Simulation summary

With BEEF-vdW, we obtain for TaNb2Au6 in R-3m a volume of 17.8 Å³ per atom. Calculations on LiAgB2Te4 in I-4 with r2SCAN yield a volume of 23.9 Å³ per atom. Calculations on Ti2Al5Ag in Amm2 with EAM (force field) yield a volume of 17.4 Å³ per atom. With PBEsol, we obtain for Nb2H in C222 a volume of 12.7 Å³ per atom. With LDA, we obtain for AgScS2 in P3m1 a volume of 19.4 Å³ per atom. With PBEsol, we obtain for ordered ScTe0.5S0.5 in R-3m a volume of 20.5 Å³ per atom. Calculations on Heusler TiFe2Sn with r2SCAN yield a volume of 13.4 Å³ per atom. Experimentally, it has a volume of 14.01 Å³/atom (diffraction). With HSE06, we obtain for SrMg2In in F-43m a volume of 27.3 Å³ per atom. With MS0, we obtain for CdSiN2 in I-42d a volume of 11.8 Å³ per atom. Calculations on SiC in P3m1 (-3% uniaxial strain along [11-20]) with PBEsol yield a volume of 10.1 Å³ per atom. In the lab, unstrained SiC (R3m) shows a volume of 10.35 Å³/atom (diffraction). With rSCAN, we obtain for CsNaLiTaS4 in I-4 a volume of 27.8 Å³ per atom. With PET-MAD-S 1.6 (machine-learned potential), we obtain for Mg4CuGa in I422 (-1.5% biaxial strain in the (100) plane) a volume of 18.7 Å³ per atom. With PBEsol, we obtain for NbAu5 in Cmmm (-0.8% uniaxial strain along [001]) a volume of 17.1 Å³ per atom. With HSE06, we obtain for Cu2CdSiTe2S2 in Fmm2 a volume of 23.6 Å³ per atom. Calculations on Rh2CuAl3 in Cmmm with PBEsol yield a volume of 13.1 Å³ per atom. With SG4, we obtain for CdSb2 in I4122 (+0.75% biaxial strain in the (110) plane) a volume of 30.5 Å³ per atom.